Computed values

Nb substituting for Ti (site 3 of 3) in Ti3Cr3Al2C4 (space group P3m1) (16.7% Nb) was studied in PBE, where its a-axis lattice constant equals 3.011 Å, its c equals 17.87 Å, its average bond length at the dopant site (6 nearest neighbors) equals 2.228 Å and its atomic volume change ΔΩ/Ω0 equals 1.011 %.
PbTiO3 (space group Cmm2) (under +1% of biaxial strain in the (110) plane) was studied in PBE, where its a-axis lattice constant equals 5.415 Å, its b lattice parameter equals 5.481 Å and its c equals 4.802 Å.
Within PBEsol, In substituting for Ge (site 4 of 4) in GeSi2 (space group P1) (1 in 12) is found to have an a-axis lattice constant of 3.909 Å, a b lattice parameter of 7.828 Å, a c of 8.760 Å, an average bond length at the dopant site (4 nearest neighbors) of 2.538 Å and an atomic volume change ΔΩ/Ω0 of 1.129 %.
chalcopyrite AgGaS2 (space group I-42d) was studied in PBE, where its a-axis lattice constant equals 5.772 Å, its c equals 10.62 Å, its volumetric mass density equals 4.540 g/cm3, its mean NN distance equals 2.378 Å and its minimum nearest-neighbour distance equals 2.317 Å. Experiment gives it a = 5.757 Å and a density of 4.72 g/cm³ (chalcopyrite, X-ray).
Te substituting for Br in WSBr (space group F-43m) (25% Te) was studied in PBE, where its a-axis lattice constant equals 10.15 Å, its average bond length at the dopant site (3 nearest neighbors) equals 2.821 Å and its atomic volume change ΔΩ/Ω0 equals 2.562 %.
CsCl-type AlRu was studied in PBE, where its a-axis lattice constant equals 3.004 Å. Experimentally, it has a = 2.992 Å (quoted from Fleischer et al.).
Hf at the Y position (Hf_Y) in Y2CaSe4 (space group I41/amd, #141) (substituted fraction x = 1/8) was studied in PBE, where its a-axis lattice constant equals 8.459 Å, its c equals 11.93 Å, its average bond length at the dopant site (6 nearest neighbors) equals 2.725 Å and its atomic volume change ΔΩ/Ω0 equals -1.846 %.
Ti6BSn2 (space group P-62m) was studied in PBE, where its a-axis lattice constant equals 7.160 Å and its c equals 3.446 Å.
Within PBEsol, a (001) film of ZnPt (about 7 Å thick) is found to have an a-axis lattice constant of 4.851 Å, a b lattice parameter of 4.851 Å, a mean NN distance of 2.538 Å and a vertical height h between the lowest and highest atoms of 5.646 Å.
VTeSe (space group P3m1, #156) was studied in PBE+D3(BJ), where its a-axis lattice constant equals 3.442 Å, its c equals 6.184 Å, its volumetric mass density equals 6.740 g/cm3, its mean NN distance equals 2.542 Å and its mean interlayer spacing ⟨d⟩ equals 6.184 Å.
Within PBEsol, a (110) thin film of Ni (nickel) (~7 Å thick) is found to have an a-axis lattice constant of 2.448 Å, a b lattice parameter of 3.461 Å, a mean NN distance of 2.365 Å and a vertical height h between the lowest and highest atoms of 5.927 Å.
Within PBE, Br at the Te position (Br_Te) in CdBeSeTe (space group P3m1, #156) (substituted fraction x = 1/9) is found to have an a-axis lattice constant of 4.172 Å, a c of 6.963 Å, an average bond length at the dopant site (4 nearest neighbors) of 2.817 Å and an atomic volume change ΔΩ/Ω0 of 1.251 %.